Within HSE06+D3, tetradymite-type Sb₂SeTe₂ is found to have a unit cell dimension a of 4.175 Å, a cell length c of 30.15 Å, a ρ_calc of 6.322 g/cm³, an avg. NN distance rNN of 2.967 Å, a shortest Se–X distance (X in the first shell) of 2.993 Å and a longest Se–neighbour distance in the first coordination sphere of 2.993 Å. Experimentally, Sb2SeTe2 (R-3m) has a = 4.178, c = 29.896 Å (rhombohedral tetradymite, 300 K, hexagonal setting, powder XRD).

Sc₂IrCo intermetallic (#123) was studied in N12, where its N(E) within ~0.2 eV of EF equals 0.388 states/eV per atom, its mean magnitude of the group velocity on the Fermi surface equals 4.739 10⁵ m/s, its degree of spin polarisation around EF equals 36.86 %, its largest on-site spin moment equals 0.400 μ_B and its M_orb for the most magnetic atomic species equals 0.012 μ_B.

orthorhombic CaZrO₃ (#62) was studied in PBEsol, where its atomic volume equals 13 Å³ per atom. In experiments on CaZrO3 (Pnma), the volume is 12.87 Å³/atom (diffraction).

Ca2Mg3Cu2 (C2/m) was studied in AM05, where its calculated bandgap energy equals 0.0 eV.

Within TASK, Mg2CdZnS4 (P3m1) (+2.4% biaxial strain in the (0001) plane, other dimensions held) is found to have a harmonic average of the effective mass of holes over crystal directions of 0.800 m_0.

Co₃Pt₄Cu₅ intermetallic (#156) was studied in PBEsol, where its N(E) within ~0.4 eV of EF equals 0.753 states/eV per atom, its degree of spin polarisation around EF equals -33.32 %, its Hill shear modulus equals 80.10 GPa, its VRH Young's modulus equals 214.1 GPa, its elastic constant C11 equals 382.8 GPa and its elastic constant C12 equals 168.6 GPa.

UAuGa intermetallic (#194) was studied in PBEsol, where its N(E) within ~0.2 eV of EF equals 1.350 states/eV per atom, its degree of spin polarisation around EF equals 51.07 % and its largest on-site spin moment equals 2.168 μ_B.

Within GFN1-xTB (tight binding), TaSi₃C₄ (#38) is found to have a lowest optical-branch frequency at the BZ center (negative for an imaginary mode) of 116.3 cm⁻¹.

Pb₇S₅Se₂ (#12) (+3% biaxial strain in the (001) plane, other dimensions held) was studied in LDA, where its calculated minimum direct energy gap equals 0.392 eV.

Within MS2, MgInCl5 (Immm) is found to have a formation energy from the elements of -1.4 eV atom⁻¹.

Hf₃Pt₂PdAl₃ intermetallic (#189) was studied in SevenNet-l3i5 (machine-learned potential), where its Hill shear modulus equals 20.72 GPa, its VRH Young's modulus equals 59.49 GPa, its elastic constant C11 equals 188.3 GPa, its elastic constant C12 equals 150.8 GPa, its elastic constant C13 equals 145.5 GPa and its elastic constant C33 equals 154.3 GPa.

InTe2 (P-3m1) was studied in LDA, where its N(E) within ~0.2 eV of EF equals 0.527 states/eV per atom and its mean magnitude of the group velocity on the Fermi surface equals 8.275 10⁵ m/s.